DFT results

HSE06 hybrid DFT run on CuFeSb, (100) film, about 8 Å thick finished: calculated band gap = 0.0 eV
PBEsol+DMFT run on MgZrNi2 [P4/mmm] finished: calculated band gap = 0.0 eV
DFT-LDA run on Lu2S2Te [Immm, no. 71], (010) surface plane, 7.8 Å slab finished: ionization energy = 5.6 eV
r2SCAN meta-GGA run on Ga2Al2BN5 [Imm2, no. 44] finished: formation energy = -1.0 eV/atom
HSE06 hybrid DFT run on Li2MgCdBi2 [P-4m2, no. 115], neutral native lithium interstitial, 24-atom simulation cell finished: calculated gap between filled and empty levels = 0.000 eV
HSE06 hybrid DFT run on Mn6Co5Pt [Immm, no. 71] finished: calculated band gap = 0.0 eV
HSE06 hybrid DFT run on Sr-åkermanite (Sr2MgSi2O7) [P-421m], La substituting for Sr, 1 in 8 finished: calculated widest gap near the Fermi level = 6.124 eV, calculated gap between filled and empty levels = 0.000 eV; vs expt.: undoped Sr2MgSi2O7 (P-421m): optical gap 7.0 eV (roughly, between 10 K and room temperature, from the excitation spectra of Eu²⁺)
HSE06 hybrid DFT run on ordered W0.875Mo0.125N [P2, no. 3], neutral nitrogen-site vacancy (site 3 of 3), vs. pure elements, 32 atoms/cell (remark: doubtful: it includes the strain energy of another functional's geometry) finished: formation energy = -0.6 eV
DFT (PBEsol) run on ZnMoN2 [P63mc], neutral Mo vacancy, 32-atom cell, from the pure elements finished: formation energy = 7.2 eV
PBEsol+SOC run on B19 TiAu [Pmma] finished: density of states within about 0.2 eV of the Fermi level = 0.907 states/eV per atom, largest spin moment on one atom = 0.679 μB, largest orbital moment on one atom, in size = 0.009 μB; vs expt.: ordered moment 0.15 μB (orthorhombic Pmma, for Ti, neutron diffraction)
r2SCAN+D3(BJ)+SOC run on Sc2Cu2In [P4/mbm, no. 127] finished: density of states within about 0.2 eV of the Fermi level = 0.687 states/eV per atom
SOGGA run on ordered EuSe0.5S1.5 [Imm2, no. 44] finished: net magnetic moment = 2.0 μB/atom
r2SCAN+SOC run on InSnBi [I4mm, no. 107], (100) surface plane, 7.2 Å slab (remark: doubtful) finished: density of states within about 0.2 eV of the Fermi level = 0.361 states/eV per atom
HSE06 hybrid DFT run on V10Mn [C2/m, no. 12], (100) surface plane, 13.7 Å slab (remark: doubtful: it includes the strain energy of another functional's geometry) finished: surface energy = 3.0 J/m2
HSE06 hybrid DFT run on ordered In0.5Ga0.5P [P-4m2, no. 115], silicon on the gallium site (site 3 of 3), 1 out of 8 (remark: doubtful: it includes the strain energy of another functional's geometry) finished: substitution energy = 1.6 eV
r2SCAN meta-GGA run on HfZr3NbN5 [I4mm, no. 107] finished: lattice constant a = 3.202 Å, lattice constant c = 22.83 Å
DFT (PBEsol) run on Mg6ZnAl [C2/m, no. 12], lithium on the zinc site, 1 out of 4 finished: density of states within about 0.4 eV of the Fermi level = 0.391 states/eV per atom
SevenNet-0 (machine-learned potential) run on Ca6O5F [C2/m, no. 12] finished: volume = 14 Å³/atom
r2SCAN meta-GGA run on Pt7SnSb2 [I4/mmm, no. 139], (100) surface plane, 7.9 Å slab finished: work function = 4.7 eV
MACE-MPA-0 (machine-learned potential) run on Ti5NbIr6 [Immm, no. 71] finished: lowest optical phonon at the zone centre (negative if imaginary) = 77.28 cm⁻¹
HSE06 hybrid DFT run on ordered NaBr0.2I0.8 [I4/mmm, no. 139] finished: lattice constant a = 4.534 Å, lattice constant c = 31.94 Å
HSE06 hybrid DFT run on Mo2V2S3Te5 [P3m1], neutral Te vacancy (site 5 of 5), 36-atom cell finished: density of states within about 0.4 eV of the Fermi level = 0.093 states/eV per atom, spin polarisation near the Fermi level = 33.62 %, net spin moment of the cell = 8.02 μB, largest spin moment on one atom = 1.794 μB
rMS-RPBEl run on PuBr3 [Cmcm, no. 63] finished: largest spin moment on one atom = 5.098 μB
HSE06 hybrid DFT run on KMnCl3 [P4/mbm, no. 127], (100) surface plane, 10.3 Å slab (remark: not the ground state) finished: largest spin moment on one atom = 4.603 μB
AK13 run on Co2B2O5 [P-1], In substituting for Co (site 2 of 2), 1 in 8 finished: net spin moment of the cell = 20 μB, largest spin moment on one atom = 2.741 μB
HSEsol run on CaBe2Ge2-type SrPd2Sb2 finished: calculated band gap = 0.0 eV; vs expt.: band gap 0 eV (CaBe2Ge2 type, a metal, no gap)
r2SCAN+D3(BJ)+SOC run on AgCd2AlO4 [I-42m, no. 121], bismuth on the cadmium site, 1 out of 8 finished: substitution energy = 1.4 eV
r2SCAN+SOC run on PtSbAs [P2_13, no. 198], neutral platinum-on-arsenic antisite defect, vs. pure elements, 48 atoms/cell (remark: doubtful: it includes the strain energy of another functional's geometry) finished: formation energy = 1.9 eV
EAM (force field) run on TiW8 [I4/mmm, no. 139] finished: elastic constant C44 = 149.6 GPa, Poisson's ratio (Hill average) = 0.280, longitudinal speed of sound in a polycrystal = 5.144 km/s, transverse speed of sound in a polycrystal = 2.842 km/s, elastic Debye temperature = 374.1 K
r2SCAN meta-GGA run on PdZrMoSe6 [Cm, no. 8], nanosheet, 2 ML finished: density of states within about 0.2 eV of the Fermi level = 0.262 states/eV per atom
r2SCAN+D3(BJ) run on FrYO2 [P6_3/mmc, no. 194] finished: mean electron effective mass = 0.42 m_e
r2SCAN meta-GGA run on Ag2Ga2Se3Te [C2, no. 5], sulfur on the selenium site (site 1 of 2), 1 out of 12 finished: substitution energy = -0.2 eV